First-principles data

In the lab, VLi3F6 (C2/c) shows a volume of 10.46 Å³/atom (diffraction). When alpha-VLi3F6 is calculated with r2SCAN+U, the volume per atom is 10.0 Å³ per atom.
We ran DFT-HSE06 on rhombohedral double perovskite OsCrSr2O6 and found that its calculated bandgap energy is 2.25 eV.
When NaLiB2C2N2H6 in No. 164 is calculated with DFT-HSE06, the volume per atom is 11.2 Å³ per atom.
In the lab, BiTeCl (P63mc) shows a formation enthalpy of -165 kJ/mol (give or take 0.023, at 298 K, from vapour pressures). When BiTeCl in No. 59 is calculated with r2SCAN+rVV10, the heat of formation is -0.63 eV per atom.
We ran DFT-r2SCAN on Ga2Ir2RhLa in No. 65 and found that its mass per unit volume is 12.02 g/cm^3, its energy above the lowest-energy combination of other phases is -6 meV atom⁻¹ and its density of states at the Fermi level is 0.55 per eV per atom.
When HF2Cl in No. 36 is calculated with r2SCAN+D4, the heat of formation is -1.02 eV per atom.
When Rh3PbB2 in P6/mmm is calculated with r2SCAN+rVV10, the mass per unit volume is 11.16 g/cm^3, the energy above the lowest-energy combination of other phases is 156 meV atom⁻¹, the cohesive energy per atom is 5.72 eV per atom and the density of states at the Fermi level is 0.46 per eV per atom.
We ran DFT-PBEsol on Zn5Au in No. 189 and found that its electrical resistivity anisotropy ratio (max/min) is 1.86, its electrical resistivity due to phonon scattering at 300 K along the least resistive direction is 4.43 uOhm cm, its ρ(300 K) for 8 nm × 8 nm wire is 16.2 uOhm cm, its Drude scattering time τ at 300 K is 16.6 fs, its plasma frequency (PBEsol) is 6.78 eV and its phonon contribution to the electrical resistivity at 77 K (Ziman formula) is 1.21 uOhm cm.
We ran HSE06 with spin-orbit coupling on AgBiHgI6 in P312 and found that its HSE06 spin splitting at the conduction band minimum is 183 meV, its HSE06+SOC band gap is 1.61 eV, its VB-edge spin splitting Δv from HSE06 is 0.000 meV, its HSE06 valence-band-edge Rashba constant is 0.03 eV Å, its difference between the minimum direct gap and the fundamental gap (HSE06+SOC) is 0.03 eV and its ΔE_valley (VBM, HSE06) is 0.000 meV.
We ran a learned potential, quasi-harmonic to first order, on a structure that the potential relaxed and DFT didn't on Ga5Zn4Pd2Ca3 in No. 71 and found that its MLIP-predicted CLTE at T = 300 K, averaged over the three axes is 21.0 10⁻⁶/K, its average Grüneisen parameter at 300 K from a machine-learning potential is 1.96, its (∂P/∂T)_V at 300 K from a machine-learned interatomic potential is 4.24 MPa/K, its αa(300 K) from a machine-learned interatomic potential is 13.6 10⁻⁶/K, its coefficient of thermal expansion in the b direction at 300 K calculated with a machine learning interatomic potential is 29.8 10⁻⁶/K and its thermal expansion coefficient along the c axis at 300 K from a machine-learned potential is 19.7 10⁻⁶/K.
When IrRhLu2 in No. 225 is calculated with anisotropic Eliashberg theory in r2SCAN, the anisotropic Migdal–Eliashberg critical temperature Tc calculated with r²SCAN is 0.0 K.
When Zr2LiN3 in No. 12 (gap: HSE06, wavelength: 589, thickness: 500) is calculated with an independent-particle absorption spectrum with spin-orbit coupling (PBE, with HSE06's shift), the calculated blueshift of the optical absorption onset from the electronic band gap, spin–orbit effects included is 0.76 eV, the spread of the absorption onset energy E_onset between polarisations (with SOC) is 0.18 eV, the absorption coefficient α at λ = 589 nm (SOC included) is 0.55 per μm, the solar cell efficiency limit η_max at 500 nm absorber thickness including spin-orbit interaction is 13.9 %, the n(589 nm) with SOC is 3.57 and the optical birefringence at λ = 589 nm with spin-orbit interaction is 0.214.
When AlInSe3 in No. 160 is calculated with DFT-r2SCAN, the magnetization M is 0.00 Bohr magnetons per atom.
We ran DFT-r2SCAN on CuCaAs in No. 194 (temperature: 300) and found that its 4ph scattering rate Γ_4ph normalised by the total rate for heat-carrying modes at 300 K (BTE with r2SCAN force constants) is 9 % and its κ-weighted median phonon MFP (r2SCAN, BTE, 300 K) is 23.4 nm.
When In2YLi in No. 225 is calculated with DFT-r2SCAN, the minimum plasma energy ħω_p over all directions is 5.04 eV, the ωp (maximum over directions) is 5.04 eV, the root-mean-square band velocity at EF is 8.61 10⁵ m/s, the electron mean free path–resistivity product λρ_0 is 17.6 10⁻¹⁶ Ω m², the ρ0λ along the optimal transport axis is 17.6 10⁻¹⁶ Ω m² and the worst-axis ρλ product is 17.6 10⁻¹⁶ Ω m².
We ran DFT-r2SCAN on Ge3Se2Br2 in No. 4 and found that its heat of formation is -0.34 eV per atom.
We ran DFT-r2SCAN on PbHfO3 in Pna21 and found that its mass per unit volume is 10.21 g/cm^3 and its cohesive energy per atom is 6.30 eV per atom.
When BeMgBr4 in No. 63 is calculated with rev-vdW-DF2, the volume per atom is 25.0 Å³ per atom.
Measurements on HfNCl (β, R-3m) find a band gap of 3.5 eV (indirect, approximate). We ran HSE06+D3 on HfNCl in No. 59 and found that its calculated bandgap energy is 3.29 eV.
We ran optB86b-vdW on Tl2TeO3 in No. 5 and found that its calculated bandgap energy is 2.61 eV.
When Be2CuCo in No. 123 is calculated with linear response in r2SCAN, the electron-phonon coupling constant is 0.17.
We ran DFT-r2SCAN on ZrHfSeS5 in No. 6 (remark: or more) and found that its heaviest principal electron mass is 50 m₀.
When Ti3C2 in No. 71 is calculated with DFT-PBEsol, the magnetization M is 0.00 Bohr magnetons per atom.
When PdBe2Al in Fm-3m is calculated with a learned potential, which relaxed it where DFT didn't, the MLIP-relaxed volume is 11.11 Å³ per atom, the MLIP formation energy of the MLIP-relaxed structure is -0.300 eV per atom and the energy above the convex hull after relaxation with a machine-learned potential alone is 217 meV atom⁻¹.